Simulation summary

| Formula | Space group | System | lab value | Theory | Remark | Result |
|---|---|---|---|---|---|---|
| Na4SnO3 | Cc | -1.6% biaxial strain in the (100) plane | - | PBEsol | - | volume 16.3 Å³/atom |
| Pt<sub>3</sub>NiGe<sub>2</sub>Si<sub>2</sub> | Pm | +2.4% [001] uniaxial strain | - | PBEsol | - | density of states within about 0.4 eV of the Fermi level 0.307 states/eV per atom; energy relative to the unstrained cell 3.825 meV/atom; uniaxial stress, positive in tension 3.293 GPa |
| Zn4GeS6 | Cc | - | - | HSE06@PBE | - | calculated smallest direct gap 2.342 eV |
| GaAl<sub>2</sub>B<sub>3</sub>N<sub>6</sub> | Cm | -1.5% [100] uniaxial strain | - | PBE+D3(BJ) | - | calculated smallest direct gap 4.319 eV |
| ZrNb2TiSi4 | Pmm2 | at 5 GPa | - | PBE | - | longest distance from Si to its first shell of neighbours 2.986 Å; change in volume -3.461 % |
| MgCuO2 | P3m1, no. 156 | - | - | PBE | - | density of states within about 0.4 eV of the Fermi level 0.559 states/eV per atom; spin polarisation near the Fermi level -31.41 %; largest spin moment on one atom 0.485 μB |
| ordered CaZr<sub>0.5</sub>Ti<sub>0.5</sub>O<sub>3</sub> | I4/m | - | - | HSE06 | - | calculated band gap 4.43 eV |
| Mg | Im-3m | - | - | PBE | - | density of states within about 0.2 eV of the Fermi level 0.414 states/eV per atom |
| MoP | P-6m2 | - | - | optB88-vdW | - | elastic constant C13 143.0 GPa; elastic constant C33 459.6 GPa; elastic constant C44 159.0 GPa |
| ScMnNi<sub>4</sub>In<sub>2</sub> intermetallic | R-3m | (0001)-plane biaxial strain: +0.75% | - | PBE | - | strain normal to the (0001) plane -0.465 % |
| Se | P3<sub>1</sub>21 | - | smallest direct gap 1.95 eV (at an unstated temperature) | PBE+D3 | - | calculated smallest direct gap 0.700 eV |
| GeVCSn | Pmm2 | - | - | optB86b-vdW | - | density of states within about 0.2 eV of the Fermi level 0.643 states/eV per atom; mean Fermi velocity 3.652 10⁵ m/s |
| Pt<sub>3</sub>Cd<sub>4</sub> intermetallic | C2/m | (001)-plane biaxial strain: -1% | - | PBE | - | lattice constant a 12.43 Å; lattice constant b 4.428 Å; lattice constant c 5.618 Å; density 11.77 g/cm³; mean distance to the nearest neighbour 2.740 Å; shortest distance from Pt to its first shell of neighbours 2.712 Å |
| ordered Mg<sub>0.5</sub>Zn<sub>0.5</sub>Ga<sub>2</sub>O<sub>4</sub> | F-43m | +2.4% biaxial strain parallel to (110), zero out-of-plane strain | - | PBE | - | electron effective mass 0.23 m_e |
| ordered Cd<sub>0.5</sub>Zn<sub>0.5</sub>Te | Pmm2 | - | - | PBEsol | - | calculated smallest direct gap 0.751 eV |
| tantalum oxide Ta<sub>2</sub>O<sub>5</sub> | Pmm2 | +0.75% [001]/[100] shear strain | - | r2SCAN | - | mean distance to the nearest neighbour 1.935 Å; shortest distance from O to its first shell of neighbours 1.920 Å; longest distance from O to its first shell of neighbours 2.144 Å |
| titanium tin sulfide TiSnS<sub>4</sub> | P-6m2 | using the WSnS<sub>4</sub> cell parameters | - | r2SCAN+D3(BJ) | - | mean distance to the nearest neighbour 2.491 Å; mean distance from the Ti site to its 6 nearest neighbours 2.446 Å |
| Sb<sub>2</sub>S<sub>2</sub>Te | I4/mmm | P = 4 GPa | - | PET-OMat-S (machine-learned potential) | - | volume 24.2 Å³/atom |
| ordered Mg<sub>0.5</sub>Zn<sub>0.5</sub>SnO<sub>3</sub> | Pmc2<sub>1</sub> | - | - | r2SCAN | - | calculated smallest direct gap 2.053 eV |
| hafnium vanadium oxide HfV<sub>2</sub>O<sub>6</sub> | C222 | (100)-plane biaxial strain: -2% | - | SevenNet-l3i5 (machine-learned potential) | - | volume 21.0 Å³/atom |
| CoAl<sub>5</sub> intermetallic | R-3c | - | - | LDA | - | calculated band gap 0.00 eV |
| cadmium copper oxide CdCuO<sub>2</sub> | R3m | +1% [0001] uniaxial strain | - | optB86b-vdW | - | calculated band gap 0.00 eV |
| TiTa2MoCo8 | P3m1 | - | - | MACE-MPA-0 (machine-learned potential) | - | volume 12.5 Å³/atom |
| zinc chromium gallium oxide Zn<sub>2</sub>CrGaO<sub>5</sub> | P6<sub>3</sub>/mmc | - | - | PBE+U | - | lattice constant a 3.239 Å; lattice constant c 22.59 Å |
| AlB<sub>5</sub>As<sub>6</sub> | Pm | - | - | GFN1-xTB (tight binding) | without LO-TO splitting | highest zone-center phonon 686 cm-1 |
| lithium bismuth titanium oxide LiBiTi<sub>2</sub>O<sub>6</sub> | R3 | (0001)-plane biaxial strain: +1% | - | SevenNet-0 (machine-learned potential) | - | volume 12.0 Å³/atom |
| GaAl<sub>6</sub>PAs<sub>6</sub> | Imm2 | +3% [010]/[100] shear strain | - | PBE | - | mean distance to the nearest neighbour 2.464 Å; shortest distance from Al to its first shell of neighbours 2.417 Å; longest distance from Al to its first shell of neighbours 2.478 Å |
| lithium strontium aluminum telluride Li<sub>3</sub>SrAlTe<sub>4</sub> | P-43m | (001)-plane biaxial strain: +2% | - | r2SCAN | - | calculated smallest direct gap 1.788 eV |
| SrV<sub>2</sub>P<sub>4</sub>O<sub>14</sub> | P-1 | -0.75% [010] uniaxial strain | - | PBEsol | - | volume 12.2 Å³/atom |
| Pb8Se7Te | C2/m | - | - | r2SCAN | - | density 8.056 g/cm³; mean distance to the nearest neighbour 3.092 Å; lattice constant a 15.24 Å; lattice constant b 8.797 Å; lattice constant c 7.625 Å; β of the conventional cell 109.5 ° |
| BiVS4 | P2/m | +1.5% uniaxial strain along [010], other dimensions held | - | LDA | doubtful: the average over energy may be far from the value at the Fermi level itself, and can even change the other way | density of states within about 0.2 eV of the Fermi level 0.369 states/eV per atom |
| ordered W<sub>0.5</sub>Mo<sub>0.5</sub>O<sub>3</sub> | P4/mmm | - | - | PBE | doubtful: the gap is so narrow that the bands may be inverted | hole mass (harmonic mean over directions) 1.770 m_e |